Calculated properties

HfSSe (P-3m1), nanosheet, layer number N = 1 / PBE / computed energy gap 0.86 eV
ordered PtTe<sub>0.5</sub>S<sub>1.5</sub>, nanosheet / SevenNet-l3i5 (machine-learned potential) / enthalpy of formation -0.34 eV per atom
L12 Fe3Pd (Pm-3m) / PET-OMat-S (machine-learned potential) / cell volume per atom 12.9 Å3/atom; vs lab value: volume 13.91 Å³/atom (diffraction)
InGaAlAs<sub>3</sub> (P3m1), neutral As-on-In antisite (As<sub>In</sub>), 24 atoms per supercell, pure elements as reference / r2SCAN / ΔE<sub>f</sub> 1.87 eV
gold(111), 4.7 Å thick film / PBEsol / surface formation energy 1.00 J m-2; vs lab value: Au (fcc, Fm-3m): mean surface energy 1.4 J/m²
LaNdH6 (R-3m) / LDA / D(E) averaged from about 0.4 eV below to about 0.4 eV above E<sub>F</sub> 0.828 states/eV per atom / spin polarisation in the vicinity of the Fermi level 97.24 % / maximum atom-resolved spin moment 2.946 Bohr magnetons
ordered Hf<sub>0.75</sub>Zr<sub>0.25</sub>O<sub>2</sub> (P1) / MACE-MPA-0 (machine-learned potential) / Hill-averaged shear modulus G<sub>H</sub> 88.56 GPa / Hill Young's modulus E<sub>H</sub> 231.7 GPa / max. Γ phonon freq. (computed cell) 711.5 cm^-1 / alloy formation enthalpy from the P21/c parent compounds HfO<sub>2</sub> and ZrO<sub>2</sub> 1.253 meV atom⁻¹ / VRH Poisson's ratio 0.308 / longitudinal wave speed c<sub>L</sub> in a polycrystal 6.032 km/s
Li<sub>4</sub>C<sub>2</sub>SO<sub>5</sub> (C2) / PBEsol / crystallographic density D<sub>x</sub> 2.078 g cm⁻³ / mean nearest-neighbour distance 1.537 Å / lattice parameter along the a axis 8.893 Å / lattice parameter b 5.236 Å / lattice constant c 6.225 Å / conventional unit cell angle β 115.4 deg
In<sub>6</sub>Se<sub>5</sub>S (Cm) / PBE+D3 / harmonic mean of the directional hole effective masses 0.114 m_e
BiSbS3 (C2/m), sheet, 1 layer / PBE+rVV10L / EA 4.89 eV
InNbSi<sub>2</sub>(11-20) (R3m), 5.2 Å thick film / LDA (remark: doubtful: it includes the strain energy of another functional's geometry) / surface formation energy 1.17 J m-2
CdSnSb<sub>2</sub>(11-20) (R3m), 4.6 Å thick film / r2SCAN / computed smallest direct gap 0.987 eV
SrGaAl, (11-20) thin film, with a thickness of about 11 Å / PBEsol / lattice parameter along the a axis 4.715 Å / lattice parameter b 7.606 Å / mean nearest-neighbour distance 2.816 Å / out-of-plane distance between the outermost atoms 8.822 Å
white tin (elemental tin), (110) surface plane, 8.4 Å thick film / PBE / mean nearest-neighbour distance 3.008 Å / distance between the top and bottom atomic planes of the slab 6.282 Å / shortest nearest-neighbor distance 3.008 Å
HfZr<sub>3</sub>C<sub>3</sub>N (Amm2) / optB88-vdW / cell volume per atom 12.6 Å3/atom
Fe2P-type dipalladium silicide / rVV10 / D(E) averaged from about 0.4 eV below to about 0.4 eV above E<sub>F</sub> 0.228 states/eV per atom
silicon dioxide (I-4) / PBEsol / computed energy gap 5.61 eV; vs lab value: SiO2 (amorphous): band gap 9.3 eV (photoconductivity)
NbMoSi<sub>4</sub>(100) (Cmmm), 4.6 Å thick film / PBEsol / work function Φ 4.49 eV
ordered NaBr<sub>0.5</sub>Cl<sub>0.5</sub> (P4/mmm) / PBE+D3(BJ) / average high-frequency dielectric constant 2.661 / n<sub>∞</sub> (orientational average) 1.631 / refractive index difference n<sub>e</sub> − n<sub>o</sub> -0.006
ordered WS<sub>1.5</sub>Se<sub>0.5</sub> (Cm), nanosheet, 3-layer / HSE06@PBE / computed smallest direct gap 1.428 eV
PdAu, (11-20) thin film, ~7 Å thick ({110} of the parent cubic lattice), outermost Pd replaced by Ni / PBE / work function Φ 4.94 eV
MoPtNi(100) (Imm2), 4.0 Å thick film / PBEsol / surface formation energy 2.75 J m-2
RuNi (P4/mmm), (110) surface, 12.8 Å film / PBE / surface formation energy 2.51 J m-2
RbTlSnF<sub>6</sub>(11-20) (P3m1), 9.3 Å thick film / PBE / mean nearest-neighbour distance 2.182 Å / distance between the top and bottom atomic planes of the slab 8.960 Å / shortest nearest-neighbor distance 1.956 Å
sodium lithium carbonate (C2/m) / PBE / max. Γ phonon freq. (computed cell) 1420 cm^-1
m-hafnium dioxide(001), 7.8 Å thick film / MS2 (remark: doubtful: it includes the strain energy of another functional's geometry) / surface formation energy 1.55 J m-2
titanium sesquioxide(0001) (R-3c), 9.2 Å thick film / LDA / D(E) averaged from about 0.2 eV below to about 0.2 eV above E<sub>F</sub> 0.972 states/eV per atom
Ti<sub>3</sub>HfCN<sub>3</sub> (R3m), biaxially strained by +4.5% in the (0001) plane / r2SCAN / D(E) averaged from about 0.4 eV below to about 0.4 eV above E<sub>F</sub> 0.362 states/eV per atom
In<sub>3</sub>Al<sub>2</sub>P<sub>2</sub>As<sub>3</sub> (Cm) / PBEsol / computed largest gap near E<sub>F</sub> 0.586 eV / computed ε(lowest unoccupied) − ε(highest occupied) 0.586 eV
R8 elemental silicon, neutral monovacancy (V<sub>Si</sub>) (site 2 of 2), calculated in a cell of 32 atoms / GFN1-xTB (tight binding) / computed ε(lowest unoccupied) − ε(highest occupied) 0.000 eV
4H-carborundum(10-10), 5.4-Å-thick slab passivated with hydrogen / HSEsol / EA 1.59 eV
LiGa3 (Pm-3m), Zr substituting for Li, 1 in 8 / r2SCAN / D(E) averaged from about 0.4 eV below to about 0.4 eV above E<sub>F</sub> 0.331 states/eV per atom